DFT results

We ran SevenNet-0 (machine-learned potential) on orthorhombic MoGeSi [Cmcm, no. 63] and found that its formation enthalpy is -0.37 eV per atom.
We ran HSE03 on a two-dimensional structure of CdI2-type platinic oxide (number of layers: 2) and found that its ionisation energy is 8.09 eV.
When a (100)-oriented surface of monoclinic Mo2CoS4 [C2/m, no. 12] (slab thickness = 5.5 Å) is calculated with PBE, the E_vac − EF is 3.82 eV.
We ran r²SCAN on substitutional cadmium on the lithium site in hexagonal Li2CuP [P63/mmc, no. 194] (1 out of 16) and found that its density of states N(E) averaged over approximately EF ± 0.4 eV is 0.082 states/eV per atom.
We ran PBEsol on marcasite-type ruthenium ditelluride and found that its theoretical largest spacing between adjacent energy levels near the Fermi level is 0.248 eV and its theoretical ε(lowest unoccupied) − ε(highest occupied) is 0.248 eV. Experiment gives RuTe2 (phase not stated) a band gap of 0.25 eV (thermal gap).
We ran MACE-MPA-0 (machine-learned potential) on substitutional indium on the tin site in trigonal AuCuSnBi [P3m1, no. 156] (1 out of 9) and found that its substitutional energy is -0.04 eV.
When InGaAl2N4 [I-4] is calculated with r²SCAN+D3(BJ), the theoretical largest spacing between adjacent energy levels near the Fermi level is 2.609 eV and the theoretical ε(lowest unoccupied) − ε(highest occupied) is 2.609 eV.
When chalcopyrite ZnGeP2 [I-42d] is calculated with MACE-MPA-0 (machine-learned potential), the V/N is 20.6 Å³ per atom. When it is measured, the volume is 20.05 Å³/atom (diffraction).